Simulation summary

Crystal, Symmetry, System, Method, Remark, Result, measured
Cu3Au-type Ni3Pt, -, "platinum-site tungsten, 1-in-8 replacement", PBEsol+DMFT, -, largest persistent d-electron local moment in the paramagnet 0.289 μB; largest instantaneous d-shell moment m_inst 1.053 μB, -
MoNb2ZrS8, "P3m1, no. 156", "niobium-site bismuth (site 1 of 2), 1-in-6 replacement", HSE06 hybrid DFT, doubtful, total spin magnetic moment of the cell 3.929 μB, -
TaHf2S4Te2, "P3m1, no. 156", "tantalum-site vanadium, 1-in-4 replacement", r2SCAN+D3(BJ), -, DOS within ~0.4 eV of E_F 0.270 states/eV per atom; spin polarisation near the Fermi level 9.83 %; total spin magnetic moment of the cell 2.989 μB; maximum local spin moment 2.161 μB, -
AlZr5, "P-62m, no. 189", -, PET-OMAD-S (machine-learned potential), -, incompressibility 95 GPa, -
Ti3Te4, -, "(110) film, about 7 Å thick", DFT-LDA, -, DOS within ~0.2 eV of E_F 0.972 states/eV per atom, -
MoLi2NaO3F3, "R3, no. 146", -, CHGNet 0.3.0 (machine-learned potential), -, θ_D from elastic constants 343.2 K, -
GaIn2As2Sb, "P-3m1, no. 164", "(10-10) slab, 13.6-Å-thick slab", vdW-DF2, -, DOS within ~0.2 eV of E_F 0.559 states/eV per atom, -
AuRh2Zr2, "P4/mbm, no. 127", "(1 0 0) slab, 3.7-Å-thick slab", HSE06 hybrid DFT, -, DOS within ~0.2 eV of E_F 0.877 states/eV per atom, -
FeCrNa6Si2C2O14, "Pm, no. 6", -, r2SCAN meta-GGA, not the ground state; doubtful, direction-averaged hole mass m_h (harmonic mean) 5.040 m_0, -
iridium diphosphide (IrP2), "P2_1/c, no. 14", "(0 1 0) slab, 5.8-Å-thick slab", HISS, -, IP 5.8 eV, -
dithallium triselenide (Tl2Se3), "C2/c, no. 15", "(0 1 0) slab, 9.4-Å-thick slab", HSE06 hybrid DFT, -, calculated band gap E_g 1.2 eV, -
Mo2GaC MAX phase, P63/mmc, -, DFT (PBEsol), -, calculated band gap E_g 0.0 eV, "band gap 0 eV (a metal, no gap)"